orthorhombic perovskite neodymium scandium oxide by r²SCAN (remark: of the electrons alone, at long wavelengths) => index of refraction 2.13, Δn 0.0552 [observed: NdScO3 (Pnma): refractive index = 2.15 (film, ellipsometry at 400 nm)]
indium monobromide [Cmcm, no. 63], based on the r²SCAN-rVV10 crystal structure by r2SCAN+rVV10 with independent particles and G0W0's gap, at long wavelengths => index of refraction 2.58, Δn 0.265
siderite (iron(II) carbonate), at the r2SCAN-D3 optimized geometry by HSE (remark: on the structure from r²SCAN+D3, of the electrons alone, at long wavelengths) => index of refraction 1.80, Δn 0.227 [observed: refractive index = 1.789 (calcite type, geometric mean of ordinary (twice) and extraordinary indices), size of the birefringence = 0.24 (siderite, at 589 nm)]
cubic double perovskite barium magnesium tungstate by PBE+D3 (remark: of the electrons alone, at long wavelengths) => index of refraction 2.13, Δn 0.000
cubic perovskite barium lithium fluoride by HSE06+D3 (remark: of the electrons alone, at long wavelengths) => index of refraction 1.57, Δn 0.000 [observed: refractive index = 1.5 (at 589 nm)]
pyrite ferrous disulfide, structure from r2SCAN relaxation by r2SCAN with independent particles and HSE06's gap, at long wavelengths => index of refraction 3.44, Δn 0.000 [observed: refractive index = 2.5 (pyrite type, at 496 nm)]
NaV2O5 [Pmmn], on the r2SCAN+rVV10 structure by PBEsol+U (remark: on the structure from r²SCAN+rVV10, of the electrons alone, at long wavelengths) => index of refraction 2.93, Δn 2.15
fluorite-type strontium dichloride [Fm3̄m, no. 225] by r2SCAN0 (remark: of the electrons alone, at long wavelengths) => index of refraction 1.63, Δn 0.000 [observed: refractive index = 1.65 (at 589 nm)]
calcium pyrotantalate [C2, no. 5] by DFT-LDA (remark: of the electrons alone, at long wavelengths) => index of refraction 2.18, Δn 0.0116
Pb4FeSb6S14 [P21/c], on the r2SCAN structure by PBEsol+U (remark: on the structure from r²SCAN, of the electrons alone, at long wavelengths) => index of refraction 3.45, Δn 0.452
Ruddlesden-Popper Sr2TiO4 [I4/mmm] by r2SCAN0 (remark: of the electrons alone, at long wavelengths) => index of refraction 2.00, Δn 0.0220
melilite-type Ca₂ZnSi₂O₇ by r²SCAN (remark: of the electrons alone, at long wavelengths) => index of refraction 1.69, Δn 0.00890 [observed: refractive index = 1.669 (at 589 nm, in the basal plane)]
alpha-tellurium(IV) oxide [P4₁2₁2, no. 92] by r2SCAN0 (remark: of the electrons alone, at long wavelengths) => index of refraction 2.09, Δn 0.117 [observed: refractive index = 2.26 (at 633 nm), size of the birefringence = 0.16 (paratellurite, single crystal, at 589 nm)]
zirconium triselenide [P2₁/m, no. 11] by PBE0 (remark: of the electrons alone, at long wavelengths) => index of refraction 2.70, Δn 0.773
LiBa₄Ta₃O₁₂ [P6₃mc, no. 186], based on the r²SCAN-rVV10 crystal structure by r²SCAN (remark: of the electrons alone, at long wavelengths) => index of refraction 2.09, Δn 0.0617
cadmoindite (cadmium thioindate) by r2SCANh (remark: of the electrons alone, at long wavelengths) => index of refraction 2.46, Δn 0.000 [observed: refractive index = 2.55]